formula  symmetry  system  method  remark  result  experiment
Al6GaP6As  R3m  -  DFT-r2SCAN  -  lattice constant a 3.891 Å; lattice constant c 66.73 Å  -
La4GeBiTe2  P2/m  In atom occupying a Bi lattice site, 1-in-4 replacement  DFT-r2SCAN  -  lattice constant a 7.984 Å; lattice constant b 4.578 Å; lattice constant c 7.967 Å; mean distance from the doped site to its 6 nearest neighbours 3.198 Å; change in volume per atom -0.013 %  -
Ta3B4  Immm  -  DFT-r2SCAN  -  lattice constant a 3.134 Å; lattice constant b 3.285 Å; lattice constant c 14.01 Å  a = 3.133 Å (on the paper's own axes)
Cu13Au2  P-1  -  DFT-r2SCAN  -  lattice constant a 5.765 Å; lattice constant b 5.824 Å; lattice constant c 6.373 Å  -
LaScAl2  P4/mmm  -  DFT-r2SCAN  -  lattice constant a 3.586 Å; lattice constant c 7.245 Å  -
AuSr2Ge3  Fmmm  -  DFT-r2SCAN  -  lattice constant a 8.655 Å; lattice constant b 9.285 Å; lattice constant c 14.95 Å  -
Ti2Hf3Ge3  P63/mcm  Sn atom occupying a Ge lattice site, 1-in-12 replacement  DFT-r2SCAN  -  lattice constant a 7.841 Å; lattice constant c 5.353 Å; mean distance from the doped site to its 11 nearest neighbours 2.897 Å; change in volume per atom 1.381 %  -
Al3Mg9Ba  C2/m  Ag atom occupying a Mg lattice site (10-fold site), 1-in-36 replacement  DFT-r2SCAN  -  lattice constant a 5.754 Å; lattice constant b 14.39 Å; lattice constant c 7.735 Å; mean distance from the doped site to its 10 nearest neighbours 2.952 Å; change in volume per atom -1.115 %  -
Cr5Te4Se4  C2/m  -  DFT-PBEsol  -  lattice constant a 11.87 Å; lattice constant b 7.485 Å; lattice constant c 8.232 Å  -
Ga6PSb5  Pmm2  -  DFT-r2SCAN  -  lattice constant a 4.261 Å; lattice constant b 12.80 Å; lattice constant c 5.993 Å  -
AuNi4Tm  F-43m  -  DFT-PBEsol  -  lattice constant a 6.843 Å  a = 6.967 Å (MgSnCu4 type, X-ray powder diffraction)
InHf3N2  P63/mmc  Fe atom occupying an In lattice site, 1-in-6 replacement  DFT-r2SCAN  -  lattice constant a 3.199 Å; lattice constant c 20.07 Å; mean distance from the doped site to its 12 nearest neighbours 3.087 Å; change in volume per atom -1.025 %  -
Si2C  I41/amd  -  DFT-r2SCAN  -  lattice constant a 3.312 Å; lattice constant c 14.32 Å  -
ZnNi7  Fm-3m  Fe atom occupying a Ni lattice site (next to 12 Ni), 1-in-28 replacement  DFT-r2SCAN  -  lattice constant a 7.015 Å; mean distance from the doped site to its 12 nearest neighbours 2.487 Å; change in volume per atom 0.435 %  -
AgBaSbSe3  P21/m  Pb atom occupying a Sb lattice site, 1-in-4 replacement  DFT-r2SCAN  -  lattice constant a 8.849 Å; lattice constant b 4.288 Å; lattice constant c 9.584 Å; mean distance from the doped site to its 6 nearest neighbours 3.054 Å; change in volume per atom 3.487 %  -
InZn4Ba2Ge3  P-4m2  Si atom occupying an In lattice site, 1-in-4 replacement  DFT-r2SCAN  -  lattice constant a 4.509 Å; lattice constant c 10.88 Å; mean distance from the doped site to its 4 nearest neighbours 2.582 Å; change in volume per atom -1.180 %  -
Cu3Au-type InPt3  -  Cu atom occupying an In lattice site, 1-in-8 replacement  DFT-r2SCAN  -  lattice constant a 3.997 Å; mean distance from the doped site to its 12 nearest neighbours 2.780 Å; change in volume per atom -1.286 %  -
Mn  I-43m  substitutional Zn (site 3 of 4), 1-in-29 replacement  DFT-PBEsol  doubtful  lattice constant a 8.514 Å  -
AlGa2Sb3  Pmm2  -  DFT-r2SCAN  -  lattice constant a 4.352 Å; lattice constant b 13.06 Å; lattice constant c 6.134 Å  -
PtHfSi  Pnma  Nb atom occupying a Hf lattice site, 1-in-8 replacement  DFT-r2SCAN  -  lattice constant a 6.540 Å; lattice constant b 3.883 Å; lattice constant c 7.508 Å; mean distance from the doped site to its 15 nearest neighbours 3.015 Å; change in volume per atom -0.691 %  -
Ga3Ni2Ca3  P-1  -  DFT-r2SCAN  -  lattice constant a 4.099 Å; lattice constant b 5.120 Å; lattice constant c 8.343 Å  -
Au2BaP4  Fddd  Sn atom occupying a P lattice site, 1-in-16 replacement  DFT-r2SCAN  -  lattice constant a 6.417 Å; lattice constant b 9.229 Å; lattice constant c 22.58 Å; mean distance from the doped site to its 3 nearest neighbours 2.604 Å; change in volume per atom 2.450 %  -
Bi2Sb2S3Te3  -  Zr atom occupying a Bi lattice site in a sheet, 1-in-4 replacement  DFT-r2SCAN  -  lattice constant a 4.134 Å; lattice constant b 7.047 Å; height between the outermost atoms 7.928 Å; mean distance from the doped site to its 6 nearest neighbours 2.723 Å; change in area per atom -1.427 %  -
GaBiSe3  P21/m  -  DFT-PBEsol  -  lattice constant a 7.671 Å; lattice constant b 3.901 Å; lattice constant c 10.03 Å; density 5.710 g/cm³; mean distance to the nearest neighbour 2.560 Å; β of the conventional cell 92.74 °  -